DFT results

With HSE06+D3, we obtain for C8H20AuF6N4P (C2/m) (at 2 GPa) a maximum distance from Au to its first-shell neighbors of 2.044 Å and a ΔV/V0 of -9.992 %. In the lab, SrP (P-62m) shows a volume of 28.14 Å³/atom (diffraction). Calculations on SrP (P6_3/mmc) (initialized in the wurtzite phase) with r²SCAN yield a cell volume per atom of 37 Å³ per atom. With QSGW, we obtain for PNO2F6 (C2/m) a computed band gap of 11.4 eV. With HSE06+D3(BJ), we obtain for C34H20F4O2 (P-1) (at 1.5 GPa) (remark: doubtful) an orientationally averaged effective hole mass (harmonic average) of 1.823 mₑ. Calculations on Co3PdNi4 (C2/m) (biaxially strained by +2% in the (100) plane) with AM05 yield a net magnetization of 1.0 μB/atom. With HSE06+D3(BJ), we obtain for ZrSi3S8 (P-3m1) a computed band gap of 1.1 eV. With CHGNet 0.3.0 (machine-learned potential), we obtain for Sr4Cr3O10 (I4/mmm) (+1.6% biaxial strain in the (001) plane, other dimensions held) (remark: not the ground state) an E_strained − E_unstrained of 4.189 meV/atom and an average in-plane stress (tensile positive) of 3.269 GPa. Calculations on Cd2SeTe (P3m1) with HSE06 yield a computed band gap of 1.0 eV. Calculations on CsMgBiBr6 (P-31c) with r²SCAN yield an orientationally averaged effective hole mass (harmonic average) of 5.902 mₑ. With WC, we obtain for SrRuFeO6 (P-31c) (biaxially strained by -4.5% in the (0001) plane) (remark: doubtful) a computed minimum direct band gap of 0.325 eV. With r²SCAN, we obtain for FeCo15Ni4 (P4/mmm) (at 5 GPa) a cell volume per atom of 11 Å³ per atom. Calculations on MoSeTe (C2/m) with rVV10 (remark: without LO-TO splitting) yield a highest phonon wavenumber at q = 0 (without LO–TO splitting) of 263 cm-1. Calculations on RhPS (Pmn2_1) with PBEsol (remark: doubtful) yield an electron effective mass of 0.49 mₑ. With HSE06, we obtain for Ag3Al5 (Cm) a computed band gap of 0.0 eV. With PBEsol, we obtain for WPO4 (Cmcm) (at 15 GPa) (remark: doubtful: the cells may be in different spin or electronic states, so their differences needn't come from the stated change) a cell volume per atom of 10 Å³ per atom. Calculations on Ni2Mn (P-3m1) with r²SCAN (remark: not the ground state; doubtful) yield an orbital moment of the most magnetic element of 0.018 μB. With PBEsol, we obtain for Lu2AuCu (Pmc2_1) a density of states N(E) averaged over approximately EF ± 0.2 eV of 0.742 states/eV per atom. With r²SCAN, we obtain for Au4Cu3Hg (I4/mmm) a lowest zone-centre optic mode frequency (negative when imaginary) of 55.37 cm-1. In experiments on FeB (Pnma) at ambient pressure, the ordered moment is 1.1 μB (for Fe, 4 K, magnetisation). Calculations on FeB (I4_1/amd) (at 10 GPa) with vdW-DF-cx yield a density of states N(E) averaged over approximately EF ± 0.2 eV of 0.707 states/eV per atom, an electron spin polarization in an energy window around EF of -65.81 % and a maximum local spin moment of 1.351 μB. With HSE06, we obtain for TiFeGa (I4mm) (lattice parameters set to VFeGa values) a bulk modulus B of 247 GPa. Calculations on Co6Ge5Al (Cmmm) with PBEsol yield a net magnetization of 0.4 μB/atom. Calculations on Sc4CoCu2Ga (R-3m) with HSE06 yield a cell volume per atom of 17 Å³ per atom. Calculations on FeZrPb (Ima2) with PBEsol yield a density of states N(E) averaged over approximately EF ± 0.2 eV of 0.789 states/eV per atom. With HISS, we obtain for Cd8SeTe7 (Pmm2) (on the lattice of Hg8SeTe7) a computed minimum direct band gap of 1.779 eV. With PET-MAD-S 1.6 (machine-learned potential), we obtain for HfZr5C3N3 (Cm) a G_VRH of 139.2 GPa, an isotropic Young's modulus in the Voigt–Reuss–Hill (VRH) scheme of 344.7 GPa, a ν_VRH of 0.238, a polycrystalline longitudinal sound velocity of 7.158 km s⁻¹, a polycrystalline transverse sound velocity of 4.195 km s⁻¹ and a ΘD (elastic) of 597.1 K. With PET-MAD-S 1.6 (machine-learned potential), we obtain for RbCdInI4Br2 (C2) (-1.5% biaxial strain in the (001) plane) an E_strained − E_unstrained of 1.653 meV/atom and an average in-plane stress (tensile positive) of -0.422 GPa. Calculations on MgZn3Hf4N8 (C2) with r²SCAN (remark: doubtful) yield an orientationally averaged effective hole mass (harmonic average) of 1.825 mₑ. In experiments on C26H28N4O2 (P21/c) at ambient pressure, the volume is 9.32 Å³/atom (243 K, diffraction). Calculations on C26H28N4O2 (P2_1/c) (at 1 GPa) with r²SCAN+D3(BJ) yield a cell volume per atom of 8 Å³ per atom. Calculations on MnFePt4Ga2 (P4/mmm) with PBEsol+SOC yield a net magnetization of 0.9 μB/atom. Experiment gives SrO (Fm-3m) at ambient pressure an electron mass of 0.77 m_e (polaron, Hall mobility). Calculations on SrO (Pm-3m) (at 15 GPa) with r²SCAN yield an electron effective mass of 0.47 mₑ. Calculations on K2NiF4-type Rb2ZnF4 (I4/mmm) with PBEsol yield an electron effective mass of 0.48 mₑ. With r²SCAN, we obtain for Cd2SnSeTe2 (Immm) a density of states N(E) averaged over approximately EF ± 0.2 eV of 0.228 states/eV per atom.